DFT results

CaAuGe [P6₃/mmc], in the CaPtGe lattice
functional: PBEsol
ρλ figure of merit for c-axis transport: 8.300 10⁻¹⁶ Ω m²

LiTi₂C [R3m]
functional: r2SCAN
volume per atom: 15.3 Å³/atom

CaLaPt₄ [Immm]
functional: PBEsol
Debye temperature from elastic constants: 171.5 K

Ni₃Sn [I4/mmm]
functional: MACE-MPA-0 (machine-learned potential)
ΔE (vs. Pm3̄m phase): 20.34 meV per atom

Mn2Ga2Ge [P-3m1]
functional: SevenNet-0 (machine-learned potential)
elastic stiffness coefficient c44: 21.76 GPa
ν (Hill average): 0.388
polycrystalline longitudinal sound velocity: 3.992 km s⁻¹
transverse sound velocity vt of the polycrystalline aggregate: 1.711 km s⁻¹
Debye temperature from elastic constants: 233.0 K

TiSn₃Se₈ [P2/m], +3.6% [100] uniaxial strain, lateral dimensions fixed
functional: r2SCAN+D3(BJ)
N(E) within ~0.4 eV of EF: 0.234 states/eV per atom
E_strain: 10.34 meV per atom
tension-positive uniaxial stress: 3.494 GPa

3R-MoTe₂ [R3m], under biaxial strain of -1.5% in the (0001) plane
functional: LDA
volume per atom: 23.8 Å³/atom
measured: unstrained MoTe2 (P63/mmc): volume = 24.96 Å³/atom (diffraction)

SrAgSeCl [P4/nmm]
functional: PET-OMAD-S (machine-learned potential)
elastic stiffness coefficient c44: 21.14 GPa
ν (Hill average): 0.312
polycrystalline longitudinal sound velocity: 3.526 km s⁻¹
transverse sound velocity vt of the polycrystalline aggregate: 1.845 km s⁻¹
Debye temperature from elastic constants: 215.7 K